{"formula": "dicobalt carbide", "sg": "Pnnm", "case": "uniaxially strained by +2.4% along [100]", "lab value": "unstrained Co2C (Pnnm): volume = 9.38 Å³/atom (diffraction)", "xc": "PBEsol", "atomic volume [Å^3/atom]": 8.8}
{"formula": "La4N2Te3", "sg": "C2/c", "xc": "r2SCAN", "atomic volume [Å^3/atom]": 29.2}
{"formula": "MgGdSc2Pt2", "sg": "C2/m", "xc": "r2SCAN", "atomic volume [Å^3/atom]": 20.7}
{"formula": "RbYS2", "sg": "P63/mmc", "case": "+0.75% (10-10) biaxial strain", "lab value": "unstrained RbYS2 (R-3m): volume = 26.95 Å³/atom (302 K, diffraction)", "xc": "r2SCAN", "atomic volume [Å^3/atom]": 27.7}
{"formula": "epsilon-Ag3Sn", "sg": "Pmmn", "case": "+1% biaxial strain in the (001) plane", "lab value": "unstrained Ag3Sn (Pmmn): volume = 18.49 Å³/atom (diffraction)", "xc": "SCAN+rVV10", "atomic volume [Å^3/atom]": 18.5}
{"formula": "Si5C", "sg": "P3m1", "xc": "HSE06", "atomic volume [Å^3/atom]": 16.7}
{"formula": "copper", "sg": "Fm-3m", "case": "uniaxially strained by +2% along [110]", "lab value": "unstrained Cu (Fm-3m): volume = 11.49 Å³/atom (180 K, diffraction)", "xc": "r2SCAN+D3(BJ)", "atomic volume [Å^3/atom]": 11.2}
{"formula": "B4N2PAs", "sg": "P3m1", "xc": "PET-OMat-S (machine-learned potential)", "atomic volume [Å^3/atom]": 9.3}
{"formula": "Fe5Co", "sg": "P-62m", "xc": "HSE06", "atomic volume [Å^3/atom]": 9.6}
{"formula": "MnP-type tungsten phosphide", "sg": "Pnma", "lab value": "volume = 14.39 Å³/atom (diffraction)", "xc": "r2SCAN", "atomic volume [Å^3/atom]": 14.5}
{"formula": "Co3CuAl2", "sg": "P4mm", "case": "+1.5% biaxial strain in the (001) plane", "xc": "optB88-vdW", "atomic volume [Å^3/atom]": 11.8}
{"formula": "La3BiO3", "sg": "C2/m", "xc": "HSE06", "atomic volume [Å^3/atom]": 22.4}
{"formula": "AlSiP", "sg": "R3m", "xc": "r2SCAN", "atomic volume [Å^3/atom]": 20.5}
{"formula": "BaBi2ZrO6", "sg": "R-3", "xc": "WC", "atomic volume [Å^3/atom]": 17.3}
{"formula": "CsRb3K2As2", "sg": "P3m1", "case": "uniaxially strained by +2% along [0001]", "xc": "SevenNet-0 (machine-learned potential)", "atomic volume [Å^3/atom]": 44.0}
{"formula": "Li4NF", "sg": "R-3m", "xc": "HSE06", "atomic volume [Å^3/atom]": 9.9}